DFT results

compound  symmetry  system  functional  remark  atomic volume [A^3/atom]  experiment
Y3BiO4Se2  Amm2  -  LDA  -  16.9  -
Al2GaP3  I-4m2, tetragonal  -  MS2  -  20.6  -
Ge3Hf3N8  P-6, hexagonal  ε_biax = -2% in the (0001) plane  PBEsol  -  14.2  -
AlB3N3P  P3m1  -  PBE+D3(BJ)  -  10.6  -
rock-salt MgTe  -  uniaxial [111] strain of +2%  r2SCAN+D3(BJ)+SOC  -  26.0  unstrained MgTe (P63mc): volume 32.42 Å³/atom (diffraction)
Ga4AlSb5  I-4  -  PET-OMat-S (machine-learned potential)  -  30.1  -
Mo2WTaP4  Cm, monoclinic  ε_biax = +2% in the (100) plane  SevenNet-0 (machine-learned potential)  -  15.2  -
Ga6P3As2Sb  Cm, monoclinic  ε_biax = +2% in the (010) plane  GFN1-xTB (tight binding)  -  24.6  -
Zn6YLiP5  I4mm, tetragonal  at 0.5 GPa  LDA  -  16.6  -
RbK2NiF6  I4/m  -  PBE+U  -  17.7  -
SnSi3O8  P2/m, monoclinic  ε_biax = -0.8% in the (001) plane  MACE-MPA-0 (machine-learned potential)  -  9.0  -
RhNi4  R-3m  -  PET-OMat-S (machine-learned potential)  -  11.6  -
NaGe5  P-42_1m, tetragonal  uniaxial [110] strain of +2%  LDA  -  20.3  -
VTiO4  I-4m2, tetragonal  -  PBE  -  11.4  -
LiAsCr4O8  Imm2, orthorhombic  -  SevenNet-0 (machine-learned potential)  doubtful  11.1  -
W2TiTa2C5  C2/m, monoclinic  -  PET-OMAD-S (machine-learned potential)  -  10.5  -